Calculated properties

baddeleyite-type HfO2, at 9 GPa
functional: GLLB-SC
calculated smallest direct gap: 7.533 eV
observed: HfO2 (monoclinic, P21/c) at ambient pressure: smallest direct gap = 5.61 eV (powder, 300 K, diffuse reflectance)

Mg3SiO5 (R3m, rhombohedral)
functional: HSE06@PBE
calculated smallest direct gap: 4.131 eV

CuPt-ordered GaP0.5As0.5, +3% uniaxial strain along [0001], other dimensions held
functional: GGA-PBE
calculated smallest direct gap: 0.416 eV
observed: GaP0.5As0.5 (alloy, F-43m): smallest direct gap = 2.04 eV (polycrystal, 1e+17 carriers per cm³, 300 K, electroreflectance)

PbHfSr2O6 (P4/mmm, tetragonal)
functional: HSE06@PBE
calculated smallest direct gap: 2.488 eV

ordered Mg0.375Zn0.625Se0.25Te0.75 (R3m, rhombohedral)
functional: LDA
calculated smallest direct gap: 0.750 eV

RbLiTa2O6 (R3), on the lattice of KLiTa2O6
functional: HSE06@PBE
calculated smallest direct gap: 4.409 eV

β-Si3N4, +2% uniaxial strain along [0001]
functional: GGA-PBEsol
calculated smallest direct gap: 4.068 eV
observed: unstrained Si3N4 (c (cubic), Fd-3m): band gap = 4.8 eV

Li2GeTeO6 (R3, rhombohedral), -1% biaxial strain in the (11-20) plane
functional: HSE06@PBE
calculated smallest direct gap: 3.386 eV
observed: unstrained Li2GeTeO6 (R3): band gap = 4.65 eV (powder, diffuse reflectance)